Comparing methods with experiment: lattice constant a

AuCN (P6mm)
- calculated, r2SCAN+D3(BJ): 3.344 Å
- calculated, HSE06+D3: 3.55 Å
- lab: 3.4 Å (hexagonal)
- lab: 3.41 Å
- lab: 3.395 Å (hexagonal)

La3Se4 (I-43d)
- calculated, PBEsol: 8.948 Å
- calculated, PBE0: 9.063 Å
- calculated, r2SCAN: 9.105 Å
- calculated, optB86b-vdW: 9.03 Å
- calculated, PBE: 9.097 Å
- lab: 9.048 Å (Th3P4 type)
- lab: 9.06 Å (diffraction)

NaBa4Sb3O12 (Im-3m)
- calculated, LDA: 8.186 Å
- calculated, HSE06: 8.288 Å
- calculated, PBEsol: 8.278 Å
- calculated, r2SCAN+rVV10: 8.267 Å
- calculated, PBE0: 8.285 Å
- lab: 8.221 Å (cubic)
- lab: 8.278 Å (298 K, diffraction)

LaIrAsO (P4/nmm)
- calculated, r2SCAN: 4.09 Å
- lab: 4.087 Å

Fe2P-type Pd2Ge
- calculated, PBEsol: 6.697 Å
- calculated, HSE06: 6.595 Å
- calculated, PBE0: 6.68 Å
- calculated, r2SCAN: 6.682 Å
- calculated, LDA: 6.63 Å
- lab: 6.712 Å (Fe2P type)
- lab: 6.673 Å (Fe2P type)
- lab: 6.67 Å (C22)

Fe2Sn (P63/mmc)
- calculated, PBEsol: 4.336 Å
- lab: 4.224 Å (diffraction)

BiGaTeO6 (P312)
- calculated, r2SCAN: 5.163 Å
- calculated, HSE06: 5.153 Å
- lab: 5.107 Å (single crystal)

OsB2 (P63/mmc)
- calculated, PBEsol: 2.921 Å
- calculated, r2SCAN: 2.93 Å
- lab: 2.916 Å (powder X-ray diffraction)

SiH (P-3m1)
- calculated, r2SCAN+rVV10: 3.864 Å
- calculated, r2SCAN+D3(BJ): 3.861 Å
- lab: 3.83 Å (diffraction)

γ′-Ni4N
- calculated, PBE: 3.73 Å
- calculated, r2SCAN: 3.691 Å
- calculated, PBEsol: 3.675 Å
- lab: 3.72 Å (cubic, Fe4N type)

C15 ScAl2
- calculated, LAK: 7.571 Å
- calculated, PBE0: 7.556 Å
- calculated, HSE06: 7.565 Å
- calculated, PBE: 7.587 Å
- calculated, BLYP: 7.649 Å
- lab: 7.58 Å (Cu2Mg type)
- lab: 7.579 Å (MgCu2 type)
- lab: 7.58 Å (powder XRD)

β-CuCNS (R3m)
- calculated, HSE06: 3.891 Å
- lab: 3.857 Å (3-layer polytype, powder X-ray diffraction)
- lab: 3.856 Å (β, 3R, single crystal, X-ray diffraction)